HSE06 run on La2AsTe (R-3m), -0.5% biaxial strain in the (11-20) plane finished: wavenumber of the lowest-lying optical phonon at the Brillouin zone centre (negative if imaginary) = 99.49 cm-1
TPSS run on TaInS2 (P-6m2), +1.2% uniaxial strain along [0001] finished: V/N = 21.2 Å3/atom
Stillinger-Weber (force field) run on Cd2HgS2Te (P3m1, #156) (remark: without LO-TO splitting) finished: highest optical phonon frequency at Γ = 356 cm-1
B3LYP run on AlSe3TeTlZn (P1, #1), -0.5% equibiaxial strain in (001) finished: V/N = 29.6 Å3/atom
r2SCAN run on AgCu4Pt (F-43m, #216) finished: formation enthalpy = 0.00 eV atom⁻¹
SCAN+rVV10 run on SSeSi (Ima2, #46), +2% equibiaxial strain in (010) (remark: doubtful: it relaxed to a cell whose proportions differ from the given one's by over 8%) finished: V/N = 26.9 Å3/atom
PBEsol run on La4N2S2Se (C2/m, #12) finished: formation enthalpy = -1.91 eV atom⁻¹
MACE-MPA-0 (machine-learned potential) run on FeNi7 (Fm-3m, #225) finished: formation enthalpy = -0.03 eV atom⁻¹
PET-OMat-S (machine-learned potential) run on Mg2GeSiSb4 (I-4) finished: C44 = 25.06 GPa, νH = 0.295, aggregate compressional wave velocity VP = 3.946 km/s, transverse elastic wave velocity in the polycrystal = 2.128 km/s, Debye temperature from elastic constants = 223.3 K
r2SCAN run on Al (Im-3m) (remark: doubtful) finished: ⟨vF⟩ = 16.40 10⁵ m/s
HSE06 run on Fe2MnSi (Fm-3m, #225) (remark: doubtful) finished: V/N = 12.4 Å3/atom [measured: volume = 10.92 Å³/atom (diffraction)]
PET-OMat-S (machine-learned potential) run on Al2SSe2 (Imm2, #44) finished: V/N = 25.2 Å3/atom